Simulation summary

[HSE06] indium chromium fluoride InCrF₆ (space group No. 148): cell volume per atom = 14 Å3/atom
[r2SCAN] Al2GeS (space group Pna21): cell volume per atom = 22 Å3/atom
[r2SCAN] inverse trirutile Cr₂WO₆: cell volume per atom = 10 Å3/atom [expt.: volume = 10.35 Å³/atom (diffraction)]
[r2SCAN] Fe₇Co₄Ga intermetallic (space group No. 123): cell volume per atom = 12 Å3/atom
[r2SCAN] MoGeSi (space group No. 153): cell volume per atom = 14 Å3/atom
[r2SCAN] Mg₅Ga₆ intermetallic (space group No. 65): cell volume per atom = 20 Å3/atom
[r2SCAN] Zr₈C₄O₃ (space group No. 166): cell volume per atom = 13 Å3/atom
[r2SCAN+U] sodium lutetium copper oxide NaLuCu₆O₈ (space group No. 200): cell volume per atom = 11 Å3/atom